r2SCAN gives CaNiSn (P4/nmm) an average volume per atom of 22.5 Å³/atom.
In experiments on PdS (P42/m), the volume is 17.08 Å³/atom (diffraction). MACE-MPA-0 (machine-learned potential) predicts that PdS (P63/mmc) has an average volume per atom of 16.7 Å³/atom.
r2SCAN+rVV10 gives lanthanum gold silicide (LaAu6Si2) (P4/mmm, #123) (-1.6% biaxial strain parallel to (001)) an average volume per atom of 18.3 Å³/atom.
r2SCAN predicts that the Ta-Mo compound Ta7Mo (P4/mmm, #123) has an average volume per atom of 17.7 Å³/atom.
MACE-MPA-0 (machine-learned potential) predicts that the Ni-Cu-Al compound Ni2CuAl3 (P3m1, #156) has an average volume per atom of 13.1 Å³/atom.
HSE06 predicts that BeTe (F-43m) (+1.6% biaxial strain in the (111) plane) has an average volume per atom of 22.9 Å³/atom.
PET-MAD-S 1.6 (machine-learned potential) predicts that Ag2ZnSiSTe3 (Cm) has an average volume per atom of 27.4 Å³/atom.
PBEsol gives LiZrCu4 (F-43m) an average volume per atom of 13.6 Å³/atom.
In experiments on C6H4N2Se (P21/c) at ambient pressure, the volume is 12.63 Å³/atom (291 K, diffraction). PET-OMAD-S+D3(BJ) (machine-learned potential) gives C6H4N2Se (P2_1/c, #14) (under 1.5 GPa pressure) an average volume per atom of 10.2 Å³/atom.
PBEsol gives RbKH2I4 (I422) (-1.5% uniaxial strain along [100]) an average volume per atom of 34.8 Å³/atom.
SevenNet-l3i5 (machine-learned potential) predicts that YLu3Cu4C4 (Cmmm) has an average volume per atom of 15.5 Å³/atom.
PET-MAD-S 1.6 (machine-learned potential) gives Cu2HgGeSe2Te2 (C2) an average volume per atom of 26.0 Å³/atom.
SevenNet-0 (machine-learned potential) gives hafnium cobalt nickel silicide (Hf3CoNi2Si3) (P3m1, #156) an average volume per atom of 16.3 Å³/atom.
PET-OMAD-S (machine-learned potential) predicts that SnAu2SbBi2 (Cm, #8) (under 4 GPa pressure) (remark: doubtful) has an average volume per atom of 25.5 Å³/atom.
PBEsol predicts that the Pt-Ni-Cu-Al compound Pt2NiCuAl6 (P3m1, #156) has an average volume per atom of 15.0 Å³/atom.
r2SCAN+D3(BJ) predicts that RuTiSrBaO6 (F-43m, #216) (+1.5% axial strain in the [111] direction) has an average volume per atom of 12.4 Å³/atom.
As measured, unstrained NiLaO3 (R-3c) has a volume of 11.25 Å³/atom (diffraction). SevenNet-0 (machine-learned potential) gives perovskite NiLaO3 (R-3c, #167) (-1.5% biaxial strain parallel to (0001)) an average volume per atom of 11.5 Å³/atom.
HISS predicts that the Pd-Pt-Ni-Ga compound PdPtNiGa (P4/nmm, #129) has an average volume per atom of 13.4 Å³/atom.
mBEEF gives magnesium cadmium zinc oxide (MgCdZn5O7) (R3m, #160) (remark: doubtful: the differences between the cells may be largely numerical noise or rounding) an average volume per atom of 12.7 Å³/atom.
PET-OMAD-S (machine-learned potential) gives Zn5Cd3S4Se4 (P3m1, #156) (under 6 GPa pressure) an average volume per atom of 21.0 Å³/atom.
PBEsol gives Cu4TlRbCl4I2 (Pm, #6) an average volume per atom of 25.2 Å³/atom.
HSE06 predicts that Hg2Cs2Br2I3Cl (Pm, #6) (+1.6% axial strain in the [001] direction) (remark: doubtful: it relaxed to a cell whose proportions differ from the given one's by over 8%) has an average volume per atom of 49.8 Å³/atom.
r2SCAN+D3(BJ) gives Sn2In3IrScY2 (Amm2, #38) an average volume per atom of 23.1 Å³/atom.
PET-OMAD-S (machine-learned potential) gives Ni3In2Se2 (R-3m) (-1% uniaxial strain along [1-100]) an average volume per atom of 16.5 Å³/atom.